formula  symmetry  system  observed  method  remark  theoretical band gap [eV]
NaMg2AlSe4  I-42m  -  -  DD-PBE0  -  3.91
BaSrTi2O6  P4mm  -0.8% biaxial strain in the (001) plane  Ba0.5Sr0.5TiO3 (alloy, Pm-3m): optical gap = 3.96 eV (film)  r2SCAN meta-GGA  -  2.23
CoRh4  I4/m  -  -  HSE06 hybrid DFT  -  0.00
LaLuO3  Imma  -  LaLuO3 (Pnma): optical gap = 5.6 eV (at an unstated temperature, on a single crystal)  B1WC  -  5.07
Ge2H6Cl5SeTa  Cmc21  -  -  PBEsol0+SOC  -  4.15
TiSe3  Cmcm  +2.4% biaxial strain in the (010) plane  -  TASK  -  0.32
CdZn5Se4Te2  P31m  +1.6% biaxial strain in the (0001) plane, other dimensions held  -  HSE06 hybrid DFT  -  1.80
CrCo3  I4/mmm  -  -  r2SCAN meta-GGA  -  0.00
AgCuS6  C2/m  -  -  HSE06 hybrid DFT  -  0.00
ZrNbMo2S8  P-6m2  -  -  r²SCAN+D3(BJ)  -  0.00
NbAuAl  P63/mmc  -  -  HISS  -  0.00
Mg2AgO6Br  R3  on the lattice of Mg2AgO6I  -  HSE06 hybrid DFT  -  0.00
In2BiS  P4/mmm  -  -  HSE06 hybrid DFT  -  0.00
HfMoO5  Amm2  at 2 GPa  -  HSE06 hybrid DFT  doubtful  0.22
Sc5PdSn4  P4/mmm  -  -  GGA-PBEsol  -  0.00
HfSe2  R-3m  -  HfSe2 (CdI2 type, P-3m1): band gap = 1.13 eV (indirect, optical absorption)  HSE06+D3(BJ)  -  1.03
HfTi2Al2N5  R-3m  -  -  DFT-LDA  -  0.00
C10H10Cl2ZnN6O2  P-1  -  -  HSE06+D3  -  3.69
BiSF  P3m1  -  -  rev-vdW-DF2  -  1.46
rocksalt SnS  -  at 1.5 GPa  SnS (Pnma) at ambient pressure: band gap = 1.08 eV (300 K, optical absorption)  MS1  -  0.00
SnGeSTe  Pm  -  -  r²SCAN+rVV10  -  0.63
HfTiZr2O2  P1  -  -  HSE03  -  0.00
Ti4NbMoNi2  P4/mmm  -  -  r2SCAN meta-GGA  -  0.00
TaCo2Al  Fm-3m  +0.5% biaxial strain in the (001) plane  -  BLYP  -  0.00
TiVPt2Se8  P2/m  -  -  HSE06 hybrid DFT  -  0.00
MnB2SiO6  R-3  -  -  HSE06 hybrid DFT  -  6.07
ordered HfSe1.25S0.75  Pm  Pm order with 33% unlike pairs  -  HSE06+D3  -  1.15
Cu2CdSnSe4  I-4  on the lattice of Cu2ZnSnSe4  unstrained Cu2CdSnSe4 (tetragonal, I-42m): band gap = 0.96 eV  SCAN0  -  1.40
La2Co4InGa3  P-4m2  -  -  vdW-DF2  -  0.00
WMoPAs3  Cm  -  -  TASK  -  0.00
ordered Hf0.125Ti0.875O2  P1  +1% uniaxial strain along [001]  -  HSE06 hybrid DFT  -  3.95
WCr10  C2/m  -  -  r²SCAN-L  -  0.00